Within PET-MAD-S 1.6+D3(BJ) (machine-learned potential), CsRbSnCl6 [F-43m] is found to have an enthalpy of formation of -1.9 eV atom⁻¹.

Within DFT (PBEsol), a substitutional phosphorus impurity at the oxygen site (P<sub>O</sub>) (site 1 of 2) in rhombohedral Al<sub>2</sub>O<sub>6</sub>PbSn [#146] (doped with 8.33% phosphorus) is found to have a calculated energy gap between occupied and unoccupied states of 0.000 eV.

Within DFT (PBEsol), the (110) surface of RuNiAgAl2 [I4mm] (8.4 Å film) is found to have an average nearest-neighbour interatomic distance of 2.478 Å, a height difference between the highest and lowest nuclei in the film of 6.453 Å and a minimum interatomic distance of 2.315 Å.

A sheet of hexagonal AsHg<sub>3</sub>ISSe<sub>3</sub> [#186] (thickness 1 layer) was studied in PBE+D3(BJ), where its cleavage energy equals 0.4 J/m².

Within r2SCAN+D3(BJ)-ATM, neutral antisite gallium on the scandium sublattice (Ga<sub>Sc</sub>) in trigonal Cu<sub>2</sub>GaO<sub>4</sub>Sc [#164] (relative to the pure elements, supercell of 32 atoms) is found to have a ΔE<sub>f</sub> of 4.5 eV.

Within BLYP, the (001) surface of NiH [Fm-3m] (5.6 Å film) is found to have an E<sub>surf</sub> of 1.0 J/m².

Within DFT (PBEsol), GaAl4As3Sb2 [R3m] (remark: without LO-TO splitting) is found to have a highest phonon wavenumber at q = 0 (without LO–TO splitting) of 361 1/cm.

A sheet of SnSSe [P21/m] (2 layers) was studied in HSE03, where its calculated energy gap equals 1.3 eV. In experiments on SnSSe (alloy, P-3m1), the band gap is 1.59 eV (nanostructure, diffuse reflectance).